First-principles data

r2SCAN gives tetragonal NiLaSrO<sub>4</sub> (space group I4mm) an average volume per atom of 12.9 Å³/atom.
strained cells' levels (r²SCAN, without spin-orbit coupling) predicts that monoclinic YGeSbTe<sub>4</sub> (space group Cm) has a deformation potential constant for holes of 2.1 eV.
r²SCAN+rVV10 gives rhombohedral In<sub>7</sub>As<sub>5</sub>S<sub>3</sub> (space group R3m) a calculated band-gap energy of 0.56 eV.
optB86b-vdW gives BS (space group P2/m) an E<sub>f</sub> of -0.43 eV/atom.
r²SCAN+U predicts that rhombohedral Rh<sub>2</sub>PtNiO<sub>6</sub> (space group R3) has a modulus of elasticity in shear of 99 GPa and a modulus of elasticity in tension of 261 GPa.
r²SCAN+rVV10 gives tetragonal SnBa<sub>2</sub>SbO<sub>6</sub> (space group P4/mmm) a minimum plasma frequency over polarization directions of 1.82 eV, an intermediate-to-maximum principal plasma frequency ratio of 0.76, a solar absorptance α<sub>s</sub> (flat surface) of 75 %, a daylight transmittance at a film thickness of 10 nm of 82 %, a Q<sub>LSP</sub> (−ε′/ε″) at 633 nm of 0.00 and a reflectance at 633 nm of 19 %.
r²SCAN+rVV10 gives rhombohedral AlZnPSe (space group R3m) an E<sub>f</sub> of -0.76 eV/atom.
r2SCAN gives zircon-type ScVO4 (space group I41/amd) an average volume per atom of 11.7 Å³/atom. In the lab, ScVO4 (I41/amd) shows a volume of 11.79 Å³/atom (296 K, diffraction).
isotropic Eliashberg theory in r²SCAN gives cubic GaSc<sub>3</sub>O (space group Pm-3m) (spin-orbit: if heavy) a T<sub>c</sub> from the isotropic Eliashberg equations using r2SCAN with any SOC correction applied of 0.3 K.
r2SCAN gives ZrIBr (space group Pnnm) a calculated band-gap energy of 0.71 eV.
r²SCAN, from the Fermi surface gives rhombohedral Al<sub>6</sub>Hf<sub>5</sub>C<sub>9</sub> (space group R-3m) a mean free-carrier plasma frequency ω<sub>pl</sub> of 3.79 eV.
PBEsol gives Li4Mg4Pt3AuIn4 (space group P-43m) a modulus of elasticity in shear of 39 GPa and a modulus of elasticity in tension of 101 GPa.
r²SCAN+U gives W3TeO12 (space group P1) (remark: without LO-TO splitting) a highest-frequency Γ mode without LO–TO splitting of 1047 cm-1.
r2SCAN gives monoclinic Hg<sub>2</sub>Ge<sub>2</sub>AsP<sub>3</sub> (space group C2) a phonon mean-free-path at a normalised accumulated thermal conductivity of 0.5 at 300 K (Peierls–Boltzmann equation, r²SCAN) of 48.3 nm and a r2SCAN BTE 4ph share of heat-carrying phonon scattering at T = 300 K of 21.4 %.
r2SCAN gives triclinic In<sub>9</sub>Cu<sub>3</sub>Se<sub>14</sub> (space group P1) (temperature: 300) a max. principal κ<sub>L</sub> (300 K, BTE, r2SCAN) of 0.79 W/m-K, a Tr(κ<sub>L</sub>)/3 of the isotopically pure material at 300 K (BTE, r2SCAN functional) of 0.76 W/m-K, a r2SCAN BTE 4ph share of heat-carrying phonon scattering at T = 300 K of 24.0 %, a phonon mean-free-path at a normalised accumulated thermal conductivity of 0.5 at 300 K (Peierls–Boltzmann equation, r²SCAN) of 72.2 nm, a r2SCAN phonon thermal conductivity in the a direction at 300 K from Boltzmann transport theory of 0.76 W/m-K and a phonon thermal conductivity along b at 300 K from r²SCAN Boltzmann transport calculations of 0.77 W/m-K.
HSE06 gives γ′-V2O5 (space group Pnma) a calculated band-gap energy of 3.01 eV. Experiment gives V2O5 (Pmmn) a band gap of 2.34 eV.